Formula, Space group, Case, Method, Result, experimental value
monoclinic YCBr, "C2/m, monoclinic", -, r2SCAN meta-GGA, density of states within about 0.4 eV of the Fermi energy 0.249 states/eV per atom, -
trigonal CoNi₂Al₃, "P3̄m1, trigonal", -, DFT (PBE), density of states within about 0.4 eV of the Fermi energy 0.583 states/eV per atom, -
orthorhombic InSnO₃Br, "Pmmm, orthorhombic", -, DFT (PBEsol), density of states within about 0.4 eV of the Fermi energy 0.105 states/eV per atom, -
tetragonal Ag₂Cu₂Al, "I4mm, tetragonal", "neutral Ag vacancy (next to 8 Ag and 5 Cu), 25 atoms per supercell", DFT-LDA, density of states within about 0.4 eV of the Fermi energy 0.272 states/eV per atom, -
rhombohedral ordered Hf₀.₅Ti₀.₅C, "R3̄m, rhombohedral", "neutral Ti-on-Hf antisite, 28 atoms per supercell", DFT-LDA, density of states within about 0.4 eV of the Fermi energy 0.162 states/eV per atom, -
monoclinic HfZr₅N₆, "C2/m, monoclinic", -, DFT (PBEsol), density of states within about 0.4 eV of the Fermi energy 0.304 states/eV per atom, -
rhombohedral ZrTa₄C₅, "R3̄m, rhombohedral", -, revTPSS, density of states within about 0.4 eV of the Fermi energy 0.274 states/eV per atom, -
hexagonal Ru₇Rh₃, "P6̄m2, hexagonal", -, DFT (PBEsol), density of states within about 0.4 eV of the Fermi energy 0.995 states/eV per atom, -
Heusler LuCu₂In, -, -, LAK, density of states within about 0.4 eV of the Fermi energy 0.317 states/eV per atom, -
trigonal SnPtSe₄, "P3̄m1, trigonal", "Sb substituting for Sn, on 1 of 4 sublattice sites", r2SCAN meta-GGA, density of states within about 0.4 eV of the Fermi energy 0.225 states/eV per atom, -
cubic TaMoCo₄, "F4̄3m, cubic", "Nb substituting for Ta, on 1 of 4 sublattice sites", DFT (PBEsol), density of states within about 0.4 eV of the Fermi energy 1.630 states/eV per atom, -
monoclinic PdTe₂, "C2/m, monoclinic", -, DFT (PBEsol), "density of states within about 0.4 eV of the Fermi energy 0.471 states/eV per atom; intraband plasma frequency ωp (isotropic average) 5.717 eV; bulk resistivity × MFP, directional mean 12.76 10⁻¹⁶ Ω m²", "PdTe2 (P-3m1): plasma energy 4.5 eV (in the basal plane, 10 K, infrared reflectivity)"